Computed values

BiMg2AlO6 (#12)
functional: DFT-r2SCAN
modulus of rigidity: 64 GPa
Young's modulus (Y): 162 GPa

CaCO3 (P-1)
functional: DFT-r2SCAN
modulus of rigidity: 29 GPa
Young's modulus (Y): 77 GPa
measured: CaCO3 (R-3c): shear modulus = 32 GPa (295 K, Voigt-Reuss-Hill average of measured elastic constants); CaCO3 (calcite, R-3c): Young's modulus = 84.3 GPa

NbVNi2B2 (#11)
functional: DFT-r2SCAN
modulus of rigidity: 172 GPa
Young's modulus (Y): 426 GPa

YHg (Pm-3m), no spin
functional: DFT-r2SCAN
modulus of rigidity: 31 GPa
Young's modulus (Y): 81 GPa

rhodochrosite (manganous carbonate)
functional: r²SCAN+U
modulus of rigidity: 47 GPa
Young's modulus (Y): 124 GPa

magnesium hexafluorogermanate (#148)
functional: r²SCAN+rVV10
modulus of rigidity: 43 GPa
Young's modulus (Y): 93 GPa

ordered Rb0.5Li0.5SbO3 (#162)
functional: r²SCAN+rVV10
modulus of rigidity: 30.2 GPa
Young's modulus (Y): 77.4 GPa

lithium hexafluoroplatinate(IV) (#136)
functional: DFT-r2SCAN
modulus of rigidity: 27 GPa
Young's modulus (Y): 70 GPa

tetragonal strontium tungsten oxide
functional: DFT-r2SCAN
modulus of rigidity: 36 GPa
Young's modulus (Y): 92 GPa

CsVBr3 (#221)
functional: r²SCAN+rVV10
modulus of rigidity: 22.1 GPa
Young's modulus (Y): 54 GPa

VCoP (Pnma), no spin
functional: DFT-PBE
modulus of rigidity: 121 GPa
Young's modulus (Y): 311 GPa

alpha-BaZn2As2
functional: r²SCAN+rVV10
modulus of rigidity: 36 GPa
Young's modulus (Y): 91 GPa